hexagonal ScRhGe (P-62m) by r²SCAN => V/N 16.4 Å^3/atom
KGa2 (Imma) by GGA-PBE => V/N 26.0 Å^3/atom
α-MoB2 by r²SCAN => V/N 8.7 Å^3/atom; vs experimental value: volume = 8.27 Å³/atom (diffraction)
LuTeI (Pmmn) by r²SCAN+rVV10 => V/N 36.2 Å^3/atom
rhombohedral LiCoTaSe4 (R3m) by r²SCAN => V/N 19.1 Å^3/atom
LiPdPtAl (F-43m) by GGA-PBEsol => V/N 13.2 Å^3/atom
tetragonal LiBaHSe (P4/nmm) by r²SCAN => V/N 21.5 Å^3/atom
monoclinic Ti2O3S (Cm) by r²SCAN => V/N 14.3 Å^3/atom